First-principles data

Li8Hg3S7 (space group C2/m) by HSE06 => computed minimum direct band gap 2.94 eV
tetragonal KSr<sub>2</sub>Cl<sub>5</sub> (space group I4/mcm) by HSE06 => computed minimum direct band gap 6.71 eV
RbHgF4 (space group I41/amd) by r²SCAN => computed minimum direct band gap 0.85 eV
triclinic TlMnCl<sub>4</sub> (space group P-1) by r²SCAN => computed minimum direct band gap 1.32 eV
α-tin monoselenide (space group Pnma) by GGA-PBE => computed minimum direct band gap 0.88 eV [experiment: smallest direct gap = 1.06 eV (orthorhombic layered, single crystal, 300 K, spectroscopic ellipsometry)]
orthorhombic cobalt(III) fluoride (CoF<sub>3</sub>) (space group Ibam) by HSE06 => computed minimum direct band gap 4.10 eV, ρ 3.56 g/cm3 [experiment: CoF3 (phase not stated): density = 3.88 g/cm³ (hexagonal crystals)]
orthorhombic rubidium lead trichloride (RbPbCl<sub>3</sub>) (space group Pnma) by HSE06 => computed minimum direct band gap 4.48 eV
monoclinic lithium indium tungstate (LiInW<sub>2</sub>O<sub>8</sub>) (space group C2/c) by r2SCANh => computed minimum direct band gap 4.75 eV, bandgap calculated with spin–orbit coupling (SOC) 4.65 eV, ρ 7.51 g/cm3, formation energy with respect to competing phases 10 meV per atom [experiment: density = 7.42 g/cm³ (X-ray density, X-ray diffraction)]
BiAu3I6 (space group R-3) by HSE06 => computed minimum direct band gap 2.89 eV
rhombohedral NaCu<sub>2</sub>P (space group R-3m) by HSE06 => computed minimum direct band gap 1.44 eV, ρ 3.30 g/cm3, formation energy with respect to competing phases 65 meV per atom
InIBr2 (space group C2/m) by HSE06 => computed minimum direct band gap 3.22 eV
rhombohedral NaGa(CO<sub>3</sub>)<sub>2</sub> (space group R-3) by HSE06 => computed minimum direct band gap 6.78 eV